According to r²SCAN-L, KSbSe2 (P-1) has a lattice parameter along the a axis of 6.510 Å, a lattice constant b of 6.498 Å, a unit cell dimension c of 12.505 Å, an interaxial angle alpha of 98.31 °, an interaxial angle β of 98.97 ° and a unit-cell parameter γ of 102.38 °. According to MS2, MnBr2 (P-3m1) has a lattice parameter along the a axis of 3.843 Å and a unit cell dimension c of 6.667 Å. As measured, MnBr2 (P-3m1) has a = 3.869 Å (CdI2 type). At the r²SCAN+rVV10 level, rock-salt LaSe (Fm-3m) shows an atomization energy per atom of 5.74 eV per atom. Measurements on it find a cohesive energy of 5.503 eV per atom (extrapolated to 0 K from high temperature, Knudsen effusion mass spectrometry). According to MS2, LaOs4Sb12 (Im-3) has an atomic volume of 23.8 A^3/atom. According to r²SCAN0, TaFe2 (P6_3/mmc) has an atomic volume of 14.3 A^3/atom. At the BLYP level, chalcopyrite CdSnP2 (I-42d) shows a lattice parameter along the a axis of 6.102 Å and a unit cell dimension c of 11.968 Å. Experiment gives CdSnP2 (I-42d) a = 5.9, c = 11.52 Å. According to G0W0 from r²SCAN, plus r²SCAN's shift by spin-orbit coupling, Li2In2GeSe6 (Cc) (on the r2SCAN+rVV10 structure) has a theoretical lowest direct bandgap of 2.66 eV. As measured, it has a band gap of 2.3 eV. At the r²SCAN+rVV10 level, chalcopyrite CdSnAs2 (I-42d) shows an atomization energy per atom of 2.91 eV per atom. At the PET-MAD (a learned potential that was trained on r²SCAN), at its own relaxed structure and not DFT's level, Sr(OH)2 (Pnma) shows a ΔEf of -1.98 eV per atom. In experiments on Sr(OH)2 (Pnma), the formation enthalpy is -959.4 kJ/mol (298 K). At the HSE06+D3 level, β-Ga2O3 (C2/m) shows a theoretical energy gap of 4.34 eV. Experimentally, it has a band gap of 4.9 eV (direct). According to HSE, KAsSe2 (Cc) has a lattice parameter along the a axis of 7.871 Å, a lattice constant b of 11.233 Å, a unit cell dimension c of 12.705 Å and an interaxial angle β of 107.35 °. According to r²SCANh, PbHfO3 (Pbam) has a C33 of 265 GPa, a C44 of 80.2 GPa and a C66 of 86.7 GPa.